Q: What does BEEF-vdW give for neutral V_Sc (site 2 of 2) in YSc4AlN6 [No. 12] (36-atom cell)?
A: The largest spin moment on one atom is 0.147 μB.

Task: estimate the HSE result for MnSe [No. 166] (remark: not the ground state).
Answer: largest spin moment on one atom 4.570 μB

Task: estimate the r²SCAN result for the (11-20) surface of Ta2VO6 [P-31m] (10.3 Å film).
Answer: largest spin moment on one atom 2.536 μB

Task: estimate the GGA-PBEsol result for neutral V_N (site 1 of 3) in Sr2CaWN4 [No. 31] (32-atom cell) (remark: doubtful: the result may have an error that comes from the set-up or the analysis).
Answer: largest spin moment on one atom 0.031 μB

Task: estimate the MVS result for Bi substituting for Te in Zn4Se3Te [Pmm2] (1 in 4).
Answer: largest spin moment on one atom 0.327 μB

Q: What does r²SCAN+D3(BJ) give for Cd4Al15GeAs16S4 [R3m] (remark: doubtful: the moment doesn't fit the electron count, so bands are partly filled on this k-mesh)?
A: The largest spin moment on one atom is 0.121 μB.

Task: estimate the M05-2X result for Se_Cl (2-fold site) in CsSrCl3 [No. 127] (1 in 18) (remark: doubtful: differences from other cells or methods may come from unequal k-meshes, smearings or other settings).
Answer: largest spin moment on one atom 0.514 μB

Q: What does HSE give for a (010) slab of SmSeO3Cl [No. 62] (3.6 Å film)?
A: The largest spin moment on one atom is 4.880 μB.

Task: estimate the vdW-DF-cx result for LiLa2FeO6 [R-3] (remark: not the ground state).
Answer: largest spin moment on one atom 2.261 μB

Task: estimate the r²SCAN result for Y3NiAlS7 [No. 173].
Answer: largest spin moment on one atom 1.359 μB

Task: estimate the r²SCAN+rVV10 result for Cs2MnF5 [No. 123] (remark: not the ground state).
Answer: largest spin moment on one atom 3.435 μB

Q: What does r²SCAN+rVV10 give for a (110) slab of Cs2LiFeCl6 [No. 225] (14.1 Å film) (remark: not the ground state)?
A: The largest spin moment on one atom is 4.047 μB.

Task: estimate the PBEsol+SOC result for a (110) slab of TaMnFeSn [No. 216] (6.4 Å film).
Answer: largest spin moment on one atom 3.181 μB and largest orbital moment on one atom, in size 0.046 μB

Q: What does LDA give for AgCrTiS4 [P2]?
A: The largest spin moment on one atom is 3.042 μB.

In experiments on La2NiO4 (Cmce), the ordered moment is 1.7 μB (for Ni, roughly, by neutron diffraction).
Q: What does r²SCAN give for La2NiO4 [Cmce]?
A: The largest spin moment on one atom is 1.659 μB.

Q: What does optB86b-vdW+U give for In2MnTeO8 [Cmmm]?
A: The largest spin moment on one atom is 3.164 μB.

Q: What does PBEsol+SOC give for orthorhombic CuGeO3 (remark: not the ground state; doubtful: the moment doesn't fit the electron count, so bands are partly filled on this k-mesh)?
A: The largest spin moment on one atom is 0.613 μB and the largest orbital moment on one atom, in size is 0.038 μB.

Task: estimate the HSE result for a (100) slab of Pb2HfRuO6 [No. 87] (8.5 Å film).
Answer: largest spin moment on one atom 1.305 μB

Q: What does HSE give for a (100) slab of SrV3O8 [No. 12] (8.6 Å film)?
A: The largest spin moment on one atom is 0.642 μB.

Q: What does HSE give for a (001) slab of Pb2RuBiO6 [No. 14] (4.2 Å film) (remark: not the ground state)?
A: The largest spin moment on one atom is 0.198 μB.

Q: What does r²SCAN+rVV10 give for a (101) slab of K2MnCl4Br2 [No. 139] (5.7 Å film)?
A: The largest spin moment on one atom is 3.072 μB.

Q: What does HSE give for Y_Mg in Mg2PN3 [No. 36] (1 in 16) (remark: doubtful: differences from other cells or methods may come from unequal k-meshes, smearings or other settings)?
A: The largest spin moment on one atom is 0.233 μB.

Task: estimate the r²SCAN+rVV10 result for the (11-20) surface of NiCuF6 [R-3] (4.9 Å film).
Answer: largest spin moment on one atom 2.033 μB

Q: What does optPBE-vdW give for MnS2O6F2 [P-3]?
A: The largest spin moment on one atom is 4.537 μB.